Calculated properties

DFT-LDA predicts that ZrGe₂O₆ (P3̄1m) (remark: without LO-TO splitting) has a highest optical phonon frequency at Γ of 771 cm-1. HSE12s gives MgPtCuGa (F-43m) (remark: without LO-TO splitting) a highest optical phonon frequency at Γ of 289 cm-1. HSE predicts that Pt4Ag (I4/m) (on the lattice of Pt4Cu) (remark: without LO-TO splitting) has a highest optical phonon frequency at Γ of 223 cm-1. In experiments on unstrained GaSe0.5S0.5 (alloy, layered hexagonal, P63/mmc), the highest zone-centre phonon is 340 cm⁻¹ (Raman spectroscopy). HSE06+D3(BJ) predicts that Ga₂SeS (R3m) (under uniaxial strain of -0.5% in the [11̄00] direction) (remark: without LO-TO splitting) has a highest optical phonon frequency at Γ of 360 cm-1. PET-OMat-S (machine-learned potential) gives HfAuAl (F-43m) (remark: without LO-TO splitting) a highest optical phonon frequency at Γ of 246 cm-1. In experiments on TiS3 (monoclinic, P21/m), the highest zone-centre phonon is 556 cm⁻¹ (300 K, Raman spectroscopy). r²SCAN+D3(BJ) gives titanium trisulfide (Cmcm) (remark: without LO-TO splitting) a highest optical phonon frequency at Γ of 571 cm-1. r²SCAN gives LaYSc₂Au₄Ga₄ (C2/m) (remark: without LO-TO splitting) a highest optical phonon frequency at Γ of 242 cm-1. GGA-PBEsol predicts that Zr₃Pt₂LiZn₃ (P6̄2m) (remark: without LO-TO splitting) has a highest optical phonon frequency at Γ of 439 cm-1.